Calculated properties

With DFT (PBE), we obtain for the (100) surface of CoNiSi2 (P21) (4.4 Å film) a density of electronic states g(E) within roughly 0.2 eV on either side of the Fermi level of 0.578 states/eV per atom.

With r2SCAN+rVV10, we obtain for a film with its surfaces parallel to the (100) planes of W2Ga5 (about 14 Å thick, with Ge for the outermost Ga) a calculated bandgap of 0.00 eV.

Calculations on a neutral Li vacancy (next to 3 Ge, 4 Hg, 4 Li and 3 Mg) in Li4MgHg2Ge (R3m) (32-atom cell, from the pure elements) with r2SCAN+D3(BJ) yield a formation enthalpy of 1.11 eV.

Calculations on Ru3Ir5 (Amm2) with r2SCAN meta-GGA yield an a of 4.348 Å, a lattice constant b of 5.457 Å and a cell parameter along the c axis of 9.461 Å.

With PBEsol+D3(BJ), we obtain for a 2D sheet of ordered In0.5Al0.5Se an E_vac − E_VBM of 5.30 eV.

Calculations on a 2D sheet of CdMnCl4 (C2/m, #12) (1 layer) with DFT-LDA yield an E_vac − E_VBM of 6.46 eV.

With DFT (PBE), we obtain for In2SeS (Pmn21) an a of 4.081 Å, a lattice constant b of 4.921 Å, a cell parameter along the c axis of 10.87 Å, a ρ of 5.183 g/cc, a mean distance to the closest neighbouring atom of 2.585 Å and a shortest interatomic distance of 2.542 Å.

Calculations on BiSbTe3 (C2/m) with DFT-LDA yield a density of electronic states g(E) within roughly 0.4 eV on either side of the Fermi level of 0.235 states/eV per atom.

Calculations on V(Sn) (q = 0) (next to 6 Te) in Sn3SeTe2 (P-3m1, #164) (24-atom cell) with DFT (PBEsol) yield an average outward displacement of the defect's nearest neighbors of -0.063 Å and a max. displacement of host atoms of 0.198 Å.

Calculations on CoCu (P2/m, #10) with SevenNet-0 (machine-learned potential) (remark: without LO-TO splitting) yield a top zone-centre optical mode of 250 1/cm.

With DFT (PBEsol), we obtain for V(S) (q = 0) (site 2 of 2) in disodium disulfide (NaS) (P31m, #157) (36-atom cell) an average outward displacement of the defect's nearest neighbors of -0.196 Å and a max. displacement of host atoms of 0.298 Å.

With DFT (PBE), we obtain for WVN2 (P-3m1, #164) an a of 2.815 Å, a cell parameter along the c axis of 5.540 Å, a ρ of 11.48 g/cc, a mean distance to the closest neighbouring atom of 2.112 Å and a shortest interatomic distance of 2.088 Å.

Calculations on Fe5Ni (R-3m, #166) with MACE-MPA-0 (machine-learned potential) yield a formation energy of 0.59 eV atom⁻¹.

Calculations on LiGeSi(11-20) surface (R3m, #160) (9.7 Å film) with DFT (PBE) yield an E_vac − E_F of 4.26 eV.

Calculations on a (110)-oriented surface of indium metal (In) (Im-3m, #229) (7.9 Å film) with PW91 yield an E_vac − E_F of 3.97 eV. As measured, In (tetragonal, I4/mmm) has a work function of 4.12 eV.

Calculations on I substituting for S in 3R-Ta2CS2 (R-3m) (1 in 14) with DFT-LDA yield a density of electronic states g(E) within roughly 0.4 eV on either side of the Fermi level of 0.268 states/eV per atom.

With HSE06 hybrid DFT, we obtain for LaY2ScO6 (R3) (remark: doubtful: it includes the strain energy of another functional's geometry) a mixing enthalpy with respect to R3 Y3ScO6 and R3 La3ScO6 of -8.378 meV per atom.

Calculations on LiAg(10-10) surface (P6_3/mmc, #194) (12.7 Å film) with revPBE yield a density of electronic states g(E) within roughly 0.2 eV on either side of the Fermi level of 0.359 states/eV per atom.

Calculations on ZrNb3B8 (P6/mmm, #191) with DFT (PBE) yield a formation energy of -0.80 eV atom⁻¹.

Calculations on the (001) surface of IrO2 (P42/mnm) (7.9 Å film) with DFT (PBEsol) yield a mean distance to the closest neighbouring atom of 1.925 Å, a film thickness measured between the outermost atomic centers of 6.344 Å and a shortest interatomic distance of 1.891 Å.

With DFT-LDA, we obtain for WMoS3Se (Cm, #8) an atomic volume of 17.7 Å³/atom.

With r2SCAN+rVV10, we obtain for B2NAs(010) surface (C2/m, #12) (6.5 Å film) (remark: doubtful: it includes the strain energy of another functional's geometry) an E_surf of 0.54 J/m2.

With DFT (PBEsol), we obtain for NiIrSi2 (Pmn2_1, #31) a formation energy of -0.68 eV atom⁻¹.

With optB88-vdW, we obtain for beta-cobalt metal a total magnetic moment per atom of 1.60 μB per atom. Experimentally, it has a saturation moment per atom of 1.7 μB (fcc, approximate value).

With DFT (PBE), we obtain for A-type yttrium sesquioxide an atomic volume of 13.8 Å³/atom. In experiments on Y2O3 (Ia-3), the volume is 15.07 Å³/atom (298 K, diffraction).

Calculations on V(O) (q = 0) in spinel cadmium indium oxide (Fd-3m, #227) (28-atom cell) with DFT (PBEsol) yield a calculated electronic gap between occupied and empty levels of 0.199 eV.

With DFT-LDA, we obtain for CaF2-type nickel disilicide an a of 5.361 Å. Experimentally, it has a = 5.393 Å (CaF2 type).

Calculations on K4Na4O2ICl3 (Amm2, #38) with DFT-LDA (remark: doubtful: it includes the strain energy of another functional's geometry) yield a mixing enthalpy with respect to I4/mmm K2Na2OI2 and I4/mmm K2Na2OCl2 of 10.49 meV per atom.

With LDA+U, we obtain for a sheet of NiTiO2Br2 (Pmm2) (1 layer) (remark: doubtful) an EA of 6.27 eV.

Calculations on ScTiFe2O6 (R3, #146) with DFT (PBE) (remark: not the ground state) yield a maximum site-projected spin moment of 3.847 μ_B and a mixing enthalpy with respect to R32 TiFeO3 and R32 ScFeO3 of -31.83 meV per atom.

Calculations on HfSeS (Cm) with PBE+D3(BJ) yield an atomic volume of 23.0 Å³/atom.

Calculations on CdZn2SSe2 (Cm, #8) with DFT-LDA (remark: doubtful: it includes the strain energy of another functional's geometry) yield a formation energy of -0.65 eV atom⁻¹.